Calculated properties

Compound; Space group; Case; lab value; Method; Remark; Result
LaCrAs2; R-3m; (11-20)-oriented surface, 8.0 Å thin film; -; HSE06; -; theoretical band gap 0.00 eV
Ge2N2O; Cm; silver dopant on a germanium site, 1-in-12 replacement; -; LDA; -; "net spin moment of the cell 0.999 μB; largest spin moment on one atom 0.279 μB"
Y6ZrO12; R-3; neutral oxygen vacancy (next to 3 Y and 1 Zr), 38 atoms/cell; -; r2SCAN; -; density of states within about 0.4 eV of the Fermi level 0.636 states/eV per atom
Lu2SnGeO7; Imma; -; -; TASK; -; hole mass (harmonic mean over directions) 1.983 m_e
CaTiO3; R-3; (10-11)-oriented surface, 8.7 Å thin film; -; PBEsol; -; surface energy 0.98 J/m²
TiV4Pt5; P4/mmm; -; -; r2SCAN+SOC; -; density of states within about 0.2 eV of the Fermi level 0.701 states/eV per atom
Ba2Y2Ge2O; I4/mmm; -; -; r2SCAN; -; energy of formation -1.57 eV per atom
HgIn2PbCl4; C2/m; tin dopant on an indium site, 1-in-6 replacement; -; OFR2; doubtful: it includes the strain energy of another functional's geometry; substitution energy 1.10 eV
ZnAl2Se4; I41/amd; Sn substituting for Al, 1 in 8; undoped ZnAl2Se4 (I-4): band gap = 3.52 eV (13 K, optical energy gap); PBEsol+U; -; "theoretical widest gap near the Fermi level 0.454 eV; theoretical gap between filled and empty levels 0.000 eV"
Co4PdSe8; I-4m2; -; -; optB86b-vdW; -; density of states within about 0.4 eV of the Fermi level 0.580 states/eV per atom
Hf2NbSe2Te4; P3m1; neutral tellurium vacancy (site 4 of 4), 36-atom cell, μ_i = μ_i(pure element); -; HSE06+D3(BJ); doubtful: it includes the strain energy of another functional's geometry; defect formation energy 3.77 eV
Al7P3As4; R3m; neutral arsenic on the aluminum site (site 1 of 7), 42 atoms/cell; -; HSE06; -; "theoretical widest gap near the Fermi level 0.738 eV; theoretical gap between filled and empty levels 0.610 eV"
ScTi2VO6; R3; neutral scandium vacancy, 40-atom cell, μ_i = μ_i(pure element); -; r2SCAN+rVV10; doubtful: it includes the strain energy of another functional's geometry; defect formation energy 3.78 eV
TiIrGe; Pnma; -; -; SevenNet-l3i5 (machine-learned potential); -; volume 15.6 Å³ per atom
Mg2FeTaO6; R3; neutral oxygen vacancy (site 1 of 2), 40-atom cell, μ_i = μ_i(pure element); -; r2SCAN+rVV10; not the ground state; defect formation energy 5.77 eV
Sc2BiO2; I4/mmm; (101)-oriented surface, 7.0 Å thin film; -; HSE12; doubtful; density of states within about 0.2 eV of the Fermi level 0.175 states/eV per atom
Fe4PtPd; F-43m; -; -; PBEsol; -; "density of states within about 0.4 eV of the Fermi level 0.865 states/eV per atom; spin polarisation near the Fermi level -6.48 %; shear modulus (Hill average) 100.9 GPa; Young's modulus (Hill average) 261.6 GPa; elastic constant C11 323.1 GPa; elastic constant C12 158.8 GPa"
VWGeSi3; Amm2; neutral Ge-on-Si antisite (next to 3 Ge, 2 Si, 2 V and 3 W), 36-atom cell, from the pure elements; -; rev-vdW-DF2; doubtful: it includes the strain energy of another functional's geometry; defect formation energy 0.75 eV
Fe2Zr3Si4; -; slab cut parallel to the (010) plane, thickness t ≈ 8 Å (ordered-cell indices), Cu substitution at the outermost Fe sites; -; PBEsol; -; "mean distance to the nearest neighbour 2.419 Å; height between the outermost atoms 6.060 Å; distance from a replaced site to the nearest atom of the rest of the film 2.287 Å"
Hf3Ni2Si2Ge2; Cm; -; -; PET-OMat-S (machine-learned potential); -; bulk modulus 149 GPa
La8AgGa2; P-1; neutral gallium self-interstitial, 33 atoms/cell; -; HSE06; doubtful: the average over energy may be far from the value at the Fermi level itself, and can even change the other way; density of states within about 0.4 eV of the Fermi level 0.780 states/eV per atom
CaCu6As2; P4/mmm; neutral interstitial boron atom, 36 atoms/cell; -; HSE06; -; density of states within about 0.4 eV of the Fermi level 0.216 states/eV per atom
HfAg3S4; P-43m; neutral Ag-on-Hf antisite, 32-atom cell, from the pure elements; -; vdW-DF2; doubtful: it includes the strain energy of another functional's geometry; defect formation energy 6.37 eV
La3Mn2N5; Immm; -; -; PBEsol; not the ground state; lowest optical phonon at the zone centre (negative if imaginary) 93.61 cm⁻¹